Simulation summary

With PET-OMat-S (machine-learned potential), we obtain for ordered NiSi0.25Ge0.75 in Cm ([100] axis strained uniaxially by -1.6%) a strain-induced change in total energy of 1.476 meV/atom and a longitudinal stress in uniaxial tension (+) or compression (−) of -2.181 GPa.
With DFT-LDA, we obtain for Ni2PtCuAl2 in P-4m2 (under 20 GPa pressure) an atomic volume of 13.1 Å³ per atom.
Calculations on CaBaHf2O6 in Amm2 with r2SCAN meta-GGA yield an electron band mass of 0.62 m_0.
With PET-OMAD-S (machine-learned potential), we obtain for GeO2 (germania) in P6222 (under 6 GPa pressure) an atomic volume of 15.4 Å³ per atom. When GeO2 (P42/mnm) at ambient pressure is measured, the volume is 9.26 Å³/atom (diffraction).